First-principles data

Crystal, Space group, Case, measured, Theory, Remark, Result
TmMnB₄, Pbam, -, -, DFT (PBE), -, ΔHf -0.68 eV per atom
ordered Ge₀.₉Si₀.₁, I4̄m2, under +1.5% shear between [100] and [001], -, GFN1-xTB (tight binding), without LO-TO splitting, highest phonon wavenumber at q = 0 (without LO–TO splitting) 314 cm^-1
Sb2Se3, Pnnm, -, Sb2Se3 (Pnma): volume 26.92 Å³/atom (diffraction), PBE+D3(BJ), -, atomic volume 25.9 A^3/atom
InScO₃, C2/m, -, -, SevenNet-0+D3(BJ) (machine-learned potential), -, ΔHf -2.60 eV per atom
KAgMnO₂, Ama2, -, -, PBE+U, -, total magnetic moment per atom 0.00 μB per atom
L10 PtPd, -, -, -, DFT (PBEsol), -, theoretical density 16.93 g/cc; mean nearest-neighbour distance 2.754 angstrom; lattice parameter a 2.754 angstrom; cell length c 3.898 angstrom; average Pt-site bond length (12 nearest neighbors) 2.755 angstrom
Ti₂Ta₂NbCo₅, P4/mmm, +3% equibiaxial strain in (110), -, DFT (r2SCAN), -, D(E) averaged from about 0.2 eV below to about 0.2 eV above EF 1.002 states/eV per atom
ordered Sb₂S₁.₅Te₁.₅, C2/m, +0.75% equibiaxial strain in (100), -, PBE+D3(BJ), -, atomic volume 28.4 A^3/atom